monoclinic ZrCl4 in P2/c, under biaxial strain of -3.6% in the (001) plane by PBE+D3(BJ) -> average volume per atom 26.4 Å^3/atom [measured: unstrained ZrCl4 (P2/c): volume 27.82 Å³/atom (diffraction)]
monoclinic RuPtPd2Si4 in Pm by PET-OMat-S (machine-learned potential) -> wavenumber of the lowest-lying optical phonon at the Brillouin zone centre (negative if imaginary) 77.81 cm-1
tetragonal BeSO4 in I-4 by PBEsol -> modulus of rigidity (Hill average) 33.17 GPa, Young's modulus (Voigt–Reuss–Hill average) 73.92 GPa, elastic stiffness c11 81.01 GPa, elastic stiffness c12 -21.74 GPa, elastic stiffness c13 25.07 GPa
tetragonal ScGaAl2N4 in P4mm, [100] axis strained uniaxially by -1% by PBEsol -> average volume per atom 9.4 Å^3/atom